With PBEsol, we obtain for rhombohedral ordered Mg0.5Zn0.5O [R-3m] (uniaxial strain ∥ [1-100]: -0.8%) a unit cell dimension c of 14.64 angstrom, a mass density of 5.319 g/cm³, an average nearest-neighbor distance ⟨dNN⟩ of 2.099 angstrom, a minimum first-shell coordination distance d_min of O of 2.091 angstrom, a d_max from O to its first coordination shell of 2.144 angstrom and a mean ε_trans of 0.218 %.
With PBEsol, we obtain for tetragonal B3N2P [I-4m2] (+2% (100) biaxial strain) a unit cell dimension c of 12.10 angstrom, a mass density of 3.219 g/cm³, an average nearest-neighbor distance ⟨dNN⟩ of 1.680 angstrom, a minimum first-shell coordination distance d_min of N of 1.631 angstrom, a d_max from N to its first coordination shell of 1.666 angstrom and an out-of-plane strain ε⊥ for the (100) orientation of -0.572 %.
With PBEsol, we obtain for hcp elemental magnesium [P63/mmc] (+4.5% (10-10) biaxial strain) a unit cell dimension c of 5.370 angstrom, a mass density of 1.704 g/cm³, an average nearest-neighbor distance ⟨dNN⟩ of 3.130 angstrom, a minimum first-shell coordination distance d_min of Mg of 3.130 angstrom, a d_max from Mg to its first coordination shell of 3.325 angstrom and an out-of-plane strain ε⊥ for the (10-10) orientation of -3.736 %. Experiment gives unstrained Mg (P63/mmc) a density of 1.738 g/cm³ (near STP). Experiment gives unstrained Mg (hcp, P63/mmc) a = 3.209, c = 5.21 Å (298 K).
Calculations on orthorhombic CaGa [Cmcm] with PBEsol (remark: doubtful) yield a unit cell dimension c of 4.379 angstrom and an average Ga-site bond length (2 nearest neighbors) of 2.681 angstrom. In experiments on CaGa (Cmcm), a = 4.193, b = 11.447, c = 4.385 Å (diffraction, on the paper's own axes).
With r²SCAN, we obtain for tetragonal lead bromide chloride [P4/nmm] (remark: doubtful) a unit cell dimension c of 7.445 angstrom.
With PBEsol, we obtain for 3R-calcium disilicide [R-3m] (uniaxial strain ∥ [11-20]: +1.2%) a unit cell dimension c of 15.64 angstrom, a mass density of 2.420 g/cm³, an average nearest-neighbor distance ⟨dNN⟩ of 2.623 angstrom, a minimum first-shell coordination distance d_min of Ca of 3.058 angstrom, a d_max from Ca to its first coordination shell of 3.090 angstrom and a mean ε_trans of -0.277 %. Measurements on unstrained CaSi2 (3-layer polytype, R-3m) find a = 3.825, c = 15.882 Å (powder X-ray diffraction). Measurements on unstrained CaSi2 (C12, R-3m) find a density of 2.5 g/cm³.
Calculations on tetragonal barium dioxide with PBEsol (remark: doubtful) yield a unit cell dimension c of 6.753 angstrom. As measured, it has a = 3.816, c = 6.851 Å (C11, tetragonal).
Calculations on w-BN [P63mc] (-1% biaxial strain in the (10-10) plane) with PBEsol yield a unit cell dimension c of 4.163 angstrom, a mass density of 3.564 g/cm³, an average nearest-neighbor distance ⟨dNN⟩ of 1.550 angstrom, a minimum first-shell coordination distance d_min of B of 1.550 angstrom, a d_max from B to its first coordination shell of 1.559 angstrom and an out-of-plane strain ε⊥ for the (10-10) orientation of 0.217 %. In experiments on unstrained BN (wurtzite, P63mc), a = 2.555, c = 4.21 Å (298 K) and the density is 3.49 g/cm³ (296 K).